DFT results

r2SCAN+D3(BJ) gives Ta$_{2}$LiNaO$_{6}$ (space group R3, No. 146) a calculated electronic band gap of 4.01 eV.

DFT-HSE06 predicts that orthorhombic perovskite lanthanum scandate has a calculated electronic band gap of 5.90 eV. Experiment gives LaScO3 (Pnma) a band gap of 6.0 eV (onset of optical conductivity).

DFT-PBE gives a (100) film of Ga2PAs (about 8 Å thick ({11-20} on the underlying hexagonal axes), with N for the outermost As) a calculated electronic band gap of 1.32 eV.

DFT-PBEsol predicts that Al3InPAs3 (space group Pm) has a calculated electronic band gap of 1.26 eV.

DFT-PBEsol gives Ga$_{3}$AlPb$_{2}$O$_{8}$ (space group P1, No. 1) a calculated electronic band gap of 3.55 eV.

DFT (LDA) gives CoFeB$_{2}$ (space group Pmc2$_{1}$, No. 26) a calculated electronic band gap of 0.00 eV.

DFT-HSE06 gives MnWO4 (manganese tungstate) (space group P2/c, monoclinic) a calculated electronic band gap of 2.11 eV.

HSE06@PBE gives a (1 0 0)-oriented t-zirconium oxide surface (7.2 Å film) a calculated electronic band gap of 5.32 eV. In the lab, bulk ZrO2 (tetragonal, P42/nmc) shows a band gap of 5.8 eV.

DFT-HSE06 gives the (1 1 0) facet of GeSe$_{2}$ (germanium diselenide) (space group I$\bar{4}$2d, No. 122) (8.5 Å film) a calculated electronic band gap of 2.42 eV. Measurements on bulk GeSe2 (P21/c) find a band gap of 2.74 eV (at an unstated temperature).

HSE06@PBE predicts that a (1 1 1)-oriented antifluorite disodium oxide surface (9.6 Å film) has a calculated electronic band gap of 2.99 eV.

DFT-PBEsol gives KRbMg4As2S2 (space group C222) a calculated electronic band gap of 0.89 eV.

B3LYP predicts that Tl2ScAlF8 (space group I4/mmm) has a calculated electronic band gap of 6.05 eV.

DFT-PBE gives a (1 1 0)-oriented PtZrSi surface (space group F$\bar{4}$3m, No. 216) (4.3 Å film) a calculated electronic band gap of 0.00 eV.

PBE+D3 gives kawazulite (Bi$_{2}$SeTe$_{2}$) (remark: doubtful: the gap is so narrow that the bands may be crossed or inverted) a calculated electronic band gap of 0.09 eV. Experimentally, it has a band gap of 0.3 eV (kawazulite, rhombohedral tetradymite-type, single crystal, 295 K, infrared reflectance with Kramers-Kronig analysis).

PBEsol+D3(BJ) gives Ga$_{2}$InAlO$_{6}$ (space group Cm, No. 8) a calculated electronic band gap of 1.59 eV.

DFT-r2SCAN predicts that Ga$_{4}$GeS$_{8}$ (space group C2/m, No. 12) has a calculated electronic band gap of 0.89 eV.

DFT-HSE06 gives Ga$_{2}$In$_{2}$PAs$_{3}$ (space group Pmm2, No. 25) a calculated electronic band gap of 0.99 eV.

DFT-HSE06 predicts that CoBr$_{3}$ (cobalt(III) bromide) (space group P6$_{3}$/mcm, No. 193) has a calculated electronic band gap of 2.15 eV.

PBEsol0 predicts that a (0 1 0)-oriented Sn$_{3}$PbO$_{8}$ surface (space group Cmmm, No. 65) (6.9 Å film) has a calculated electronic band gap of 2.29 eV.

DFT-PBE predicts that a (0001)-oriented 4H-germanium surface (13.2 Å film, hydrogen-capped) (remark: doubtful: the gap is so narrow that the bands may be crossed or inverted) has a calculated electronic band gap of 0.09 eV.

rVV10 gives W2TiMoSi8 (space group P-1) a calculated electronic band gap of 0.00 eV.

PBE0@PBE predicts that AlIn$_{5}$N$_{6}$ (space group P31m, No. 157) has a calculated electronic band gap of 1.80 eV.

HSE06@PBE predicts that a (1 1 0)-oriented BC$_{2}$N surface (space group P222$_{1}$, No. 17) (7.7 Å film) has a calculated electronic band gap of 1.28 eV. In experiments on bulk BC2N (phase not stated), the band gap is 2.0 eV.

HSE06@PBE predicts that a two-dimensional structure of ordered InSe$_{0.5}$S$_{0.5}$ (space group P$\bar{3}$m1, No. 164) (2 layers) has a calculated electronic band gap of 1.92 eV.